Formula, Symmetry, System, Functional, Remark, Result, lab value
hexagonal Cu₃Pd, P6₃/mmc, -, DFT-LDA, -, density of states within about 0.4 eV of the Fermi level 0.347 states/eV per atom, -
rhombohedral copper chromium disulfide, R3m, "neutral Cr antisite on the Cu site, 28-atom host supercell, chemical potentials taken from the elemental phases", PET-OMat-S (machine-learned potential), -, defect formation energy 0.56 eV, -
orthorhombic MgFr₂S₂, Ibam, "Sb atom occupying a S lattice site, 1 of 12 replaced", HSE06 hybrid DFT, -, lattice constant a 7.688 Å; lattice constant b 14.31 Å; lattice constant c 6.655 Å; mean distance from the doped site to its 2 nearest neighbours 2.880 Å; change in volume per atom 3.284 %, -
hexagonal SnTi₂, P6₃/mmc, "Zn atom occupying a Sn lattice site, 1 of 12 replaced", SG4, -, density of states within about 0.4 eV of the Fermi level 0.996 states/eV per atom, -
orthorhombic AlAu₃Ni₄, Fmmm, -, r2SCAN meta-GGA, -, lattice constant a 5.537 Å; lattice constant b 5.541 Å; lattice constant c 13.96 Å; density 13.22 g/cm³; mean distance to the nearest neighbour 2.598 Å; mean distance from Ni to its 12 nearest neighbours 2.672 Å, -
Mn3ZnC, Pm-3m, "P substituting for C, 25% P", v2-sregTM, -, density of states within about 0.4 eV of the Fermi level 0.759 states/eV per atom; spin polarisation near the Fermi level -38.46 %; net spin moment of the cell 27.09 μB; largest spin moment on one atom 2.444 μB, -
tetragonal Zn₂HgSeTe₂, I4̄m2, "neutral Te-site vacancy, 30-atom host supercell, chemical potentials taken from the elemental phases", PET-OMAD-S (machine-learned potential), -, defect formation energy 1.36 eV, -
trigonal Al₂WV₃C₂, P3m1, "(112̄0)-oriented surface, d_slab = 7.3 Å", HSE06 hybrid DFT, doubtful: it includes the strain energy of another functional's geometry, surface energy 2.93 J/m², -
Ba6Zn2HgIn3, Immm, -, MACE-MPA-0 (machine-learned potential), -, volume 37.3 Å³ per atom, -
orthorhombic PdGeS₃, Cmc2₁, -, HSE06 hybrid DFT, -, calculated smallest direct gap 2.161 eV, -
monoclinic Co₅Rh₃, P2/m, -, SevenNet-0 (machine-learned potential), -, volume 12.1 Å³ per atom, -
cubic La₄PoTe₃, Pm3̄m, -, vdW-DF2, -, density of states within about 0.4 eV of the Fermi level 1.029 states/eV per atom, -
monoclinic Zn₃NiPt, C2/c, "(001)-oriented surface, d_slab = 8.6 Å", DFT (PBEsol), -, work function 4.87 eV, -
monoclinic Sn₃GeSi₉C, Cm, -, r2SCAN meta-GGA, -, bulk modulus 80 GPa, -
monoclinic RuOsP₄, P2/m, -, HSE06 hybrid DFT, -, calculated smallest direct gap 1.819 eV; hole mass (harmonic mean over directions) 0.339 m_e, -
SrPb2Te2Se, Immm, -, DFT (PBEsol), -, mean electron mass 0.17 electron masses, -
MgTa2O6, P42/mnm, "Au substituting for Ta, 1 in 8", RS-DDH, doubtful, calculated widest gap near the Fermi level 2.651 eV, "MgTa2O6 (P42/mnm): optical gap 4.28 eV (at an unstated temperature, from the absorption edge in transmission, on a single crystal)"
tetragonal In₂K₃Br₅, I4/mmm, "neutral K-site vacancy (site 1 of 2), 30-atom host supercell, chemical potentials taken from the elemental phases", PET-OMat-S (machine-learned potential), -, defect formation energy 2.75 eV, -
orthorhombic Al₄P₃As, Pmm2, "neutral Al-site vacancy (next to 4 P), cell size N_atoms = 32", PBEsol+SOC, "doubtful: the moment doesn't fit the electron count, so bands are partly filled on this k-mesh", "net spin moment of the cell 1.889 μB; largest spin moment on one atom 0.183 μB; largest orbital moment on one atom, in size 0.001 μB", -
rhombohedral Sn₄SbP₂, R3̄m, "Al atom occupying a Sn lattice site (6-fold site), 1 of 16 replaced", rev-vdW-DF2, -, density of states within about 0.4 eV of the Fermi level 0.374 states/eV per atom, -
monoclinic SnHgPb₂Se₄, P2/m, -, r2SCAN meta-GGA, -, mean distance from Se to its 6 nearest neighbours 3.015 Å, -
cubic AlFeMn₂, F4̄3m, "neutral Al antisite on the Mn site (next to 4 Fe and 4 Mn), cell size N_atoms = 32", r2SCAN meta-GGA, -, density of states within about 0.4 eV of the Fermi level 0.820 states/eV per atom; spin polarisation near the Fermi level -48.95 %, -
tetragonal GaRhLa, P4/nmm, "(100)-oriented surface, d_slab = 10.7 Å", r2SCAN+D3(BJ)+SOC, -, work function 3.20 eV, -
cubic AlRhRuSi, F4̄3m, "neutral Al antisite on the Si site, cell size N_atoms = 32", vdW-DF-cx, -, density of states within about 0.4 eV of the Fermi level 0.279 states/eV per atom, -